DFT results

tetragonal GaInCdTe4 [I-4] by HSE06 → computed E_gap 1.82 eV
cubic PdOsTi2 [Fm-3m] by PBE → average volume per atom 15.3 Å^3/atom
orthorhombic VUN2 [Pnma] by r²SCAN → shear modulus 130 GPa, tensile modulus 330 GPa
MgMn2Te3 [P4/nmm] by r2SCAN+rVV10 → calculated density 4.76 g cm⁻³, decomposition energy (negative if stable) 47 meV/atom, cohesive energy 3.38 eV atom⁻¹
tetragonal CaLiN [P4/nmm] by r²SCAN → shear modulus 48 GPa, tensile modulus 122 GPa
orthorhombic Ag2S [Cmcm] by r²SCAN → calculated density 6.73 g cm⁻³, decomposition energy (negative if stable) -46 meV/atom, cohesive energy 3.02 eV atom⁻¹ [experimental value: Ag2S (P21/c): cohesive energy 3.03 eV per atom (heats of formation); Ag2S (acanthite, P21/c): density 7.2 g/cm³ (printed as specific gravity)]
rhombohedral Be10Mo2C7 [R-3m], ion: Be, by: vacancy, directions: 1 by a learned potential (on structures that it relaxed and DFT didn't) → MLIP energy barrier for beryllium migration via the vacancy mechanism 0.66 eV
orthorhombic SnGd2S5 [Pbam] by PBE → maximum on-site magnetic moment 6.89 μ_B, magnetization 0.00 T, energetic preference for ferromagnetism over the lowest-lying alternative ordering -4 meV per magnetic atom
rhombohedral BiRbF6 [R-3] by PBE0 → average volume per atom 18.4 Å^3/atom [experimental value: volume 16.93 Å³/atom (diffraction)]
angelellite (Fe4O11As2) by r²SCAN → magnetization 0.00 T
monoclinic NiMgSi2O6 [C2/c] by r2SCAN+U → calculated density 3.89 g cm⁻³, decomposition energy (negative if stable) 14 meV/atom
monoclinic ZnCaF4 [P2/c] by r²SCAN → formation energy from the elements -3.40 eV atom⁻¹
orthorhombic Hg6S3F2 [Fmm2] by HSE06 → computed Eg (direct) 2.17 eV
TaI4 [Cmc21] by HSE06 → computed E_gap 1.18 eV
Pt3B2 [Pbcn] by r²SCAN → bulk modulus B 242 GPa
trigonal BeOs3V2 [P-3m1], nonmagnetic calculation by r²SCAN → formation energy from the elements -0.38 eV atom⁻¹
spinel Fe2CdO4 by r²SCAN → shear modulus 48 GPa, tensile modulus 131 GPa
YNi3As2 [C2/m] by r²SCAN → calculated density 7.81 g cm⁻³, cohesive energy 4.73 eV atom⁻¹, N(EF) 0.48 per eV per atom
rhombohedral U3N4S [R-3m] by HSE06 → magnetic moment 0.50 μB/atom
orthorhombic AlGaEuS4 [Ama2] by r²SCAN (remark: the magnetic order is undecided) → magnetic moment 1.00 μB/atom
KLaIrH5 [P4/nmm] by HSE06 → computed Eg (direct) 0.71 eV
NaCaCrO3 [Fddd] by r2SCAN+U → computed E_gap 2.90 eV
tetragonal V4LiO5 [I4/m] by r²SCAN → maximum on-site magnetic moment 1.92 μ_B, magnetization 0.00 T, magnitude of the spin polarisation P at the Fermi energy 0.0 %, energetic preference for ferromagnetism over the lowest-lying alternative ordering -310 meV per magnetic atom
rhombohedral AuRh3Eu2 [R-3m] by r²SCAN → maximum on-site magnetic moment 6.79 μ_B, magnetization 1.33 T, magnitude of the spin polarisation P at the Fermi energy 75 %, energetic preference for ferromagnetism over the lowest-lying alternative ordering 51 meV per magnetic atom
rhombohedral TiCaS2 [R-3m], double counting: fixed, kelvin: 600 by PBEsol+DMFT at 600 K with a fixed double counting → proportion of states on the magnetic ions at the poorer edge of the DMFT band gap, defined as 0 if the gap is absent or set by a broad band 0.0 %
rhombohedral CuLi7Ge2 [R-3m] by PBE → calculated density 2.91 g cm⁻³, decomposition energy (negative if stable) 12 meV/atom, cohesive energy 2.52 eV atom⁻¹, N(EF) 0.36 per eV per atom
KAg2BS3 [P-1] by r2SCAN+rVV10 → average volume per atom 21.8 Å^3/atom
hexagonal PbCd3Ca2 [P63/mmc] by PBE → average volume per atom 27.5 Å^3/atom
tetragonal PdLi2F5 [I4/m] by r²SCAN → formation energy from the elements -2.24 eV atom⁻¹
cubic Os8Ni8Ta6Si7 [Fm-3m], nonmagnetic calculation by r²SCAN → formation energy from the elements -0.35 eV atom⁻¹
CdRuBr6 [C2] by r2SCAN+rVV10 → computed Eg (direct) 0.39 eV
Li2MnCrO4 [C2/c] by PBE+U → maximum on-site magnetic moment 3.36 μ_B, magnetization 0.00 T, energetic preference for ferromagnetism over the lowest-lying alternative ordering -41 meV per magnetic atom